We ran rev-vdW-DF2 on AlGa$_3$N$_2$Sb$_2$ (Cm) and found that its lattice constant a is 11.79 Å, its lattice constant b is 3.123 Å, its lattice constant c is 9.222 Å, its density is 5.622 g/cm³, its mean distance to the nearest neighbour is 2.152 Å and its β of the conventional cell is 118.0 °. When CoNb$_3$S$_6$ (P6$_3$22) (under biaxial strain of +1.5% in the (0001) plane) is calculated with DFT (PBEsol), the lattice constant a is 5.767 Å, the lattice constant c is 11.33 Å, the density is 5.393 g/cm³, the mean distance to the nearest neighbour is 2.343 Å, the shortest distance from S to its first shell of neighbours is 2.292 Å and the longest distance from S to its first shell of neighbours is 2.484 Å. As measured, unstrained CoNb3S6 (P6322) has a density of 5.14 g/cm³ (X-ray). As measured, unstrained CoNb3S6 (P6322) has a = 5.786, c = 11.902 Å (single crystal, 293 K, single-crystal X-ray diffraction). We ran DFT (PBEsol) on AgNaCl2 (R-3m) and found that its lattice constant a is 3.958 Å, its lattice constant c is 18.63 Å, its density is 3.977 g/cm³ and its mean distance to the nearest neighbour is 2.747 Å. We ran PBE+D3(BJ) on SnMoS$_4$ (P-6m2) (under biaxial strain of +1.5% in the (0001) plane) and found that its lattice constant a is 3.418 Å, its lattice constant c is 11.80 Å, its density is 4.769 g/cm³, its mean distance to the nearest neighbour is 2.516 Å, its shortest distance from Mo to its first shell of neighbours is 2.469 Å and its longest distance from Mo to its first shell of neighbours is 2.469 Å. When CrMoO$_6$ (P4/mmm) (external pressure of 7.5 GPa) is calculated with DFT (PBEsol) (remark: doubtful), the lattice constant a is 3.667 Å, the lattice constant c is 7.274 Å, the density is 4.141 g/cm³, the mean distance to the nearest neighbour is 1.807 Å and the mean distance from the Cr site to its 6 nearest neighbours is 1.810 Å. When LiMg2Pt (Fm-3m) (+2% biaxial strain in the (111) plane) is calculated with DFT (PBE), the lattice constant a is 6.493 Å, the density is 6.084 g/cm³, the mean distance to the nearest neighbour is 2.759 Å, the shortest distance from Li to its first shell of neighbours is 2.761 Å, the longest distance from Li to its first shell of neighbours is 2.828 Å and the strain normal to the (111) plane is -0.803 %. When Y$_4$Sb$_2$Te$_3$ (P-43m) (external pressure of 4 GPa) is calculated with DFT (r2SCAN), the lattice constant a is 6.897 Å, the density is 4.969 g/cm³, the mean distance to the nearest neighbour is 2.979 Å, the longest distance from Sb to its first shell of neighbours is 3.001 Å and the change in volume is -11.35 %. We ran DFT (PBE) on geikielite (MgTiO$_3$) (under biaxial strain of +1% in the (0001) plane) and found that its lattice constant a is 5.147 Å, its lattice constant c is 13.94 Å, its density is 3.745 g/cm³, its mean distance to the nearest neighbour is 1.922 Å, its shortest distance from Ti to its first shell of neighbours is 1.882 Å and its longest distance from Ti to its first shell of neighbours is 1.882 Å. Experiment gives unstrained MgTiO3 (geikielite, R-3) a = 5.054, c = 13.905 Å (powder, 298 K, after cooling from 890 C, X-ray diffraction) and a density of 3.895 g/cm³.